Calculated properties

## Ag₃Ni₂ (R3̄m)
PBEsol results
cell volume per atom: 14.2 Å³/atom

## Cu₂NiIr (P4mm)
PBEsol results
cell volume per atom: 11.9 Å³/atom

## Ga₂Ir₃Sr (P6/mmm)
optB86b-vdW results
cell volume per atom: 17.8 Å³/atom

## CdMg4S4Se (R3m)
r2SCAN results
cell volume per atom: 23.9 Å³/atom

## WSTe (Pm)
HSE06+D3(BJ) results
cell volume per atom: 20.5 Å³/atom

## Zn₂SrCs₂Se₃S (Cm)
r2SCAN results
cell volume per atom: 30.7 Å³/atom

## Al₄IrRh₃ (P4/mmm)
BEEF-vdW results
cell volume per atom: 13.7 Å³/atom

## GaAl2P3 (Imm2)
r2SCAN results
cell volume per atom: 20.4 Å³/atom

## MoYRa₂O₆ (Fm3̄m), +0.75% (001) biaxial strain
HSE06 results
cell volume per atom: 15.2 Å³/atom

## In₅AuBa (P4/mmm)
SG4 results
cell volume per atom: 26.3 Å³/atom

## Hg3STe2 (Imm2)
rev-vdW-DF2 results
cell volume per atom: 33.3 Å³/atom

## Na₂K₃RbSb₂ (P3m1)
r2SCAN results
cell volume per atom: 38.6 Å³/atom

## Li2AcInSe3S (Cm)
PET-OMat-S+D3(BJ) (machine-learned potential) results
cell volume per atom: 23.3 Å³/atom

## Nb₂HfS₆ (P3̄1m)
LDA results
cell volume per atom: 18.5 Å³/atom

## ZnCaNa₂F₆ (Fm3̄m)
PBEsol+D3 results
cell volume per atom: 14.4 Å³/atom

## HfNiN₂ (I4₁/amd)
r2SCAN results
remark: not the ground state; doubtful
cell volume per atom: 10.3 Å³/atom

## Ag₃Cs₃Sb₂ (R3̄m)
r2SCAN results
cell volume per atom: 37.8 Å³/atom

## CoB (P6̄m2)
optB88-vdW results
cell volume per atom: 8.5 Å³/atom
observed: CoB (Pnma): volume = 7.86 Å³/atom (diffraction)

## LuCsSeTe (R3m)
r2SCAN results
cell volume per atom: 34.9 Å³/atom

## Ni₄BC (P4/mmm)
vdW-DF-cx results
cell volume per atom: 9.1 Å³/atom

## Na2AgAuS2 (P-6m2)
PBEsol results
cell volume per atom: 20.3 Å³/atom

## Bi₂Mg₂S₄BrCl (Cm)
r2SCAN results
cell volume per atom: 23.6 Å³/atom

## Ni₂Y₃O₆ (I4/mmm)
r2SCAN results
cell volume per atom: 11.9 Å³/atom

## SbH (Aem2)
PBEsol+D3 results
cell volume per atom: 18.9 Å³/atom

## Sn₂Li₂BrCl₅ (P1)
LDA results
cell volume per atom: 22.9 Å³/atom

## Sr2AlAsO6 (Fm-3m)
HSE06 results
cell volume per atom: 10.7 Å³/atom

## Ag2B (P-3m1)
r2SCAN+SOC results
cell volume per atom: 14.1 Å³/atom

## YCa₂Se₃ (C2/m)
LDA results
cell volume per atom: 23.5 Å³/atom

## CoPt3 (C2/m)
PET-OMat-S (machine-learned potential) results
cell volume per atom: 14.6 Å³/atom
observed: CoPt3 (Pm-3m): volume = 14.06 Å³/atom (diffraction)

## CdAu₂Ce (Fm3̄m)
r2SCAN results
remark: doubtful
cell volume per atom: 22.5 Å³/atom

## Cu3P (Pm-3m)
LDA results
cell volume per atom: 19.5 Å³/atom
observed: Cu3P (P63cm): volume = 12.61 Å³/atom (diffraction)

## Zn₃Hg₂Se₄Te (R3m), pressurized to 6 GPa
BEEF-vdW results
cell volume per atom: 25.4 Å³/atom